| Formula | Space group | System | measured | Functional | Remark | Result |
|---|---|---|---|---|---|---|
| Mo2S3Te | P3m1 | - | - | DFT (r2SCAN) | doubtful: it includes the strain energy of another functional's geometry | formation energy -0.74 eV/atom |
| B2 AgMg | Pm-3m, cubic | - | volume 17.64 Å³/atom (diffraction) | vdW-DF-C09 | - | volume 17.8 Å³/atom |
| BaSrZr2O6 | P4/mmm, tetragonal | at p = 3 GPa | - | DFT (r2SCAN) | - | volume 14.3 Å³/atom |
| K2Sn2Se5 | C2/c, monoclinic | at p = 4.5 GPa | - | DFT (PBEsol) | - | electron effective mass 0.39 m_e |
| AgTaO3 | P4/mbm | - | AgTaO3 (R3c): volume 12.10 Å³/atom (diffraction) | CHGNet 0.3.0 (machine-learned potential) | - | volume 12.5 Å³/atom |
| AlB5As6 | Amm2, orthorhombic | at p = 1 GPa | - | PBE+D3(BJ) | - | lattice constant a 6.821 Å; lattice constant b 3.448 Å; lattice constant c 18.33 Å; density 4.088 g/cm³; mean distance to the nearest neighbour 1.978 Å; shortest distance from As to its first shell of neighbours 1.883 Å |
| HfZrO4 (HZO) | P2_1/m, monoclinic | - | - | DFT (LDA) | - | volume 10.7 Å³/atom |
| HfZr4O10 | I4/m, tetragonal | +1% isotropic strain within the (100) plane | - | DFT (PBE) | without LO-TO splitting | highest zone-center phonon 630 cm-1 |
| Ge3Sn | R3m, rhombohedral | -1.5% [11-20] uniaxial strain | - | GFN1-xTB (tight binding) | - | volume 26.0 Å³/atom |
| Zr3SiO8 | P-43m, cubic | +3.6% [110] uniaxial strain | - | PET-OMat-S+D3(BJ) (machine-learned potential) | - | volume 10.8 Å³/atom |
| W2Mo2SeTe7 | Pm, monoclinic | - | - | rSCAN | - | density of states within about 0.4 eV of the Fermi level 0.268 states/eV per atom |
| MoSeTe | R3m, rhombohedral | - | - | PBE+D3(BJ) | - | volume 21.8 Å³/atom |
| β-tin monoselenide | Cmcm, orthorhombic | +1.5% isotropic strain within the (010) plane | unstrained SnSe (Pnma): smallest direct gap 1.3 eV | GW (G₀W₀@PBE) | - | calculated smallest direct gap 0.660 eV |
| InAlPAs | Pmm2, orthorhombic | +1.5% isotropic strain within the (001) plane | - | PW91 | - | volume 25.1 Å³/atom |
| Ni3SO6 | R3 | +1.5% biaxial strain in the (0001) plane | - | r2SCAN+rVV10 | not the ground state | largest spin moment on one atom 1.640 μB; energy relative to the unstrained cell 5.465 meV/atom; mean in-plane stress, positive in tension 6.379 GPa |
| CaTiAsI | Pmm2 | - | - | PET-OMat-S (machine-learned potential) | doubtful: it relaxed to a cell whose proportions differ from the given one's by over 8% | formation energy -0.58 eV/atom |